Computed values

* trigonal Pb₃SiS (P3m1, no. 156), at 2 GPa: HSEsol calculated band gap 0.00 eV
* tetragonal niobium oxide Nb₂O₅ (I4/mmm, no. 139): LDA (remark: doubtful: it includes the strain energy of another functional's geometry) formation energy -2.86 eV/atom [measured: Nb2O5 (phase not stated): formation enthalpy -1901 kJ/mol, or -2.815 eV/atom (298 K)]
* β-GaN: PET-OMat-S (machine-learned potential) Vickers hardness (empirical estimate) 16.01 GPa, longitudinal speed of sound in a polycrystal 7.204 km/s, transverse speed of sound in a polycrystal 4.235 km/s, elastic Debye temperature 614.6 K [measured: Knoop hardness 1830 kgf/mm², or 17.95 GPa (zincblende); GaN (P63mc): longitudinal speed of sound 7.8 km/s (from the single-crystal elastic constants), transverse speed of sound 4.44 km/s (from the single-crystal elastic constants); GaN (wurtzite, P63mc): Debye temperature 600 K]
* orthorhombic potassium scandium hafnium oxide KScHf₂O₆ (Amm2, no. 38), at 15 GPa: PBE volume 12.8 Å³/atom
* monoclinic ordered FeGa₁.₅Al₁.₅ (P2/m, no. 10), +1.5% biaxial strain in the (001) plane: PET-OMat-S (machine-learned potential) volume 16.2 Å³/atom
* trigonal ordered Sc₀.₅In₀.₅N (P3m1, no. 156): PBE electron effective mass 0.20 m_e
* tetragonal hafnium zirconium titanium selenide HfZr₂TiSe₈ (P-42m, no. 111): WC (remark: without LO-TO splitting) highest zone-center phonon 261 cm-1
* Li4NbO4 (I4/m), +1.5% uniaxial strain along [100], other dimensions held: PBE calculated band gap 0.00 eV
* hexagonal YLaBr₃Cl₃ (P-6, no. 174), +1.5% biaxial strain in the (0001) plane: PBE calculated smallest direct gap 3.339 eV
* hexagonal NaGeN (P6₃mc, no. 186): PBE formation energy -0.13 eV/atom
* tetragonal Ti-W-Ru compound TiW₄Ru₅ (P4/mmm, no. 123), +2.4% biaxial strain in the (001) plane, other dimensions held: PBEsol density of states within about 0.2 eV of the Fermi level 0.887 states/eV per atom, energy relative to the unstrained cell 32.67 meV/atom, mean in-plane stress, positive in tension 14.68 GPa
* tetragonal hafnium zirconium titanium oxide HfZrTi₂O₈ (I-4m2, no. 119): r2SCAN calculated band gap 4.02 eV